{"formula": "TiSn3S6Se2", "sg": "R-3m", "xc": "HSEsol", "calculated lowest direct bandgap [eV]": 1.143, "median ħω of optical transitions [eV]": 4.919}
{"formula": "Rb2NaCoH6", "sg": "P-3m1, trigonal", "case": "+1.2% shear strain between [0001] and [1-100]", "xc": "DD-r²SCANH", "calculated lowest direct bandgap [eV]": 6.430, "median ħω of optical transitions [eV]": 12.08}
{"formula": "Ga4Al3Sb2As5", "sg": "R3m, rhombohedral", "xc": "HSE06", "calculated lowest direct bandgap [eV]": 0.634}
{"formula": "Ba3PbW2O6F8", "sg": "P1, triclinic", "case": "on the lattice of Ba3CaW2O6F8", "xc": "HSE06", "calculated lowest direct bandgap [eV]": 4.781}
{"formula": "C18H4Cl4N4S4", "sg": "P-1", "case": "at 2 GPa", "xc": "HSEsol", "calculated lowest direct bandgap [eV]": 1.882, "direction-averaged hole mass mh (harmonic mean) [m_e]": 0.963}
{"formula": "AlB5N6", "sg": "P3m1, trigonal", "case": "-3.6% biaxial strain in the (10-10) plane, other dimensions held", "xc": "GW (G0W0 from PBE)", "calculated lowest direct bandgap [eV]": 6.548}
{"formula": "BaYNaSe3", "sg": "Cmcm, orthorhombic", "xc": "HSE06", "calculated lowest direct bandgap [eV]": 2.617}
{"formula": "stannite Cu2CdSnSe4", "case": "-2% uniaxial strain along [100]", "xc": "HSE06", "calculated lowest direct bandgap [eV]": 0.613, "expt.": "unstrained Cu2CdSnSe4 (I-42m): band gap 0.96 eV"}